## quaternary Heusler MnCoNiSn (space group F-43m), -1% biaxial strain in the (001) plane
DFT (PBEsol) results
density of states within about 0.2 eV of the Fermi energy: 0.836 states/eV per atom
average Fermi velocity: 3.328 10⁵ m/s
spin polarization P close to the Fermi level: -42.96 %
max. atomic spin moment m$_s$: 3.389 μB
total energy per atom referenced to zero strain: -0.859 meV atom⁻¹
average in-plane stress (σ$_{xx}$ + σ$_{yy}$)/2 (tensile > 0): 0.712 GPa

## GaAl$_3$B$_2$P$_6$ (space group P3m1)
r2SCAN+D3(BJ) results
hole eff. mass (directional harmonic avg.): 0.377 m0

## Ga$_2$Al$_3$N$_5$ (space group R3m)
evGW0@r2SCAN results
calculated lowest direct bandgap: 4.626 eV
experiment: Al0.6Ga0.4N (alloy, wurtzite, P63mc): band gap = 4.72 eV (film, 295 K, optical transmission)

## HgInAlTe4 (space group I-4)
HLE17 results
calculated band-gap energy: 1.20 eV

## NaAu3ZrSe4 (space group P-43m)
PET-OMat-S+D3(BJ) (machine-learned potential) results
formation energy from the elements: -0.54 eV atom⁻¹

## CsSrH2F (space group P4/mmm)
r2SCAN meta-GGA results
wavenumber of the lowest-lying optical phonon at the Brillouin zone centre (negative if imaginary): 44.65 cm⁻¹
orientationally averaged electronic relative permittivity ε$_r$,∞: 2.742
static refractive index n(0) averaged over directions: 1.656
double refraction (n$_e$ − n$_o$): -0.012

## In7P6Sb (space group R3m)
GFN1-xTB (tight binding) results
mean atomic volume: 27.5 A^3/atom

## AuPbAs (space group P3m1)
PET-OMAD-S (machine-learned potential) results
compression modulus: 52 GPa

## Ga$_2$Se$_3$S$_2$ (space group Cm)
DFT-LDA results
mean atomic volume: 21.9 A^3/atom

## ZrSeTe (space group P$\bar{3}$m1)
rVV10 results
wavenumber of the lowest-lying optical phonon at the Brillouin zone centre (negative if imaginary): 23.88 cm⁻¹

## GeSi$_5$ (space group I$\bar{4}$m2), under 2 GPa pressure
DFT (PBEsol) results
wavenumber of the lowest-lying optical phonon at the Brillouin zone centre (negative if imaginary): 103.4 cm⁻¹
average lattice thermal conductivity at 300 K: 54.35 W/m-K
lattice thermal conductivity κ$_⊥$ (normal to c) at 300 K: 58.58 W/m-K
orientation-averaged phonon thermal conductivity at 300 K for isotopically pure material: 59.32 W/m-K

## HgZn3S4 (space group Amm2)
HISS+SOC results
mean atomic volume: 20.9 A^3/atom

## Pb$_2$GeSi$_7$ (space group R3m)
PBEsol+SOC results
remark: doubtful: it includes the strain energy of another functional's geometry
formation energy from the elements: 0.27 eV atom⁻¹

## SrAlSiO$_4$F (space group C2/c)
DD-RSH-CAM+SOC results
calculated band-gap energy: 9.43 eV

## Al$_4$TiSnO$_{10}$ (space group Amm2)
PBEsol+DMFT results
max. long-lived d moment (PM state): 0.000 μB
largest equal-time local magnetic moment of any d shell: 1.171 μB

## ScGa$_2$AlN$_4$ (space group Amm2)
WC results
mean atomic volume: 12.1 A^3/atom